Simulation summary

LiRh2Ir (Imm2) was studied in DFT (PBE), where its total magnetic moment per atom equals 0.00 μB/atom. CoCrO3 (R-3) was studied in r2SCAN+U, where its ρ_calc equals 5.79 g/cm³ and its decomposition energy ΔEd (compound minus competing phases) equals 60 meV per atom. LaCo3 (R-3m) was studied in r2SCAN meta-GGA, where its ρ_calc equals 8.25 g/cm³, its decomposition energy ΔEd (compound minus competing phases) equals 99 meV per atom, its cohesive energy (E_coh) equals 4.46 eV per atom and its D(EF) equals 0.90 per eV per atom. Rb3MnH5 (I4/mcm) was studied in r2SCAN meta-GGA, where its total magnetic moment per atom equals 0.00 μB/atom. Measurements on Tl2SiS3 (P-1) find a density of 5.57 g/cm³ (triclinic, calculated from lattice parameters, X-ray). Tl2SiS3 (P-1) was studied in r2SCAN+rVV10, where its ρ_calc equals 5.32 g/cm³, its decomposition energy ΔEd (compound minus competing phases) equals 27 meV per atom and its cohesive energy (E_coh) equals 3.79 eV per atom. Measurements on Sr2InTaO6 (P21/c) find a band gap of 3.84 eV (powder, diffuse reflectance). Within r2SCANh, Sr2InTaO6 (R-3) is found to have a calculated Eg (direct) of 5.91 eV, a ρ_calc of 7.05 g/cm³ and a decomposition energy ΔEd (compound minus competing phases) of 5 meV per atom. Within a fit to the RPA's screening (on r2SCAN's bands), Sr2HfO4 (P21/c) is found to have an inverse screening length μ of 1.39 Å⁻¹. BaCu2P4 (Cmce) was studied in r2SCAN meta-GGA, where its total magnetic moment per atom equals 0.00 μB/atom.